Calculated properties

We ran r²SCAN on orthorhombic CaLaPdZn2 intermetallic in Imm2 and found that its mean atomic volume is 22.5 Å³ per atom.
When orthorhombic Ta2TiMoP4 (tantalum titanium molybdenum phosphide) in Pmm2 is calculated with PBEsol, the mean atomic volume is 15.0 Å³ per atom.
When RhSn2 in Fm-3m is calculated with HSE06, the mean atomic volume is 21.0 Å³ per atom. Measurements on RhSn2 (I4/mcm) find a volume of 19.37 Å³/atom (diffraction).
When CuCd2InSe4 in Cm (-1% biaxial strain in the (010) plane) is calculated with PBEsol, the mean atomic volume is 25.8 Å³ per atom.
We ran HSE06 on CaNi3 in R-3m (remark: doubtful: the cells may be in different spin or electronic states, so their differences needn't come from the stated change) and found that its mean atomic volume is 16.5 Å³ per atom.
When hexagonal Ba3B2Ti3O12 in P-62m is calculated with r2SCAN+D3(BJ)-ATM, the mean atomic volume is 12.7 Å³ per atom. When Ba3B2Ti3O12 (P-62m) is measured, the volume is 13.03 Å³/atom (diffraction).
When cubic Sc2CdIn intermetallic in Fm-3m is calculated with r2SCAN+SOC, the mean atomic volume is 22.0 Å³ per atom.
We ran r2SCAN+SOC on monoclinic In2AlGaS4 (indium aluminum gallium sulfide) in Cm (+0.5% (010) biaxial strain) and found that its mean atomic volume is 24.2 Å³ per atom.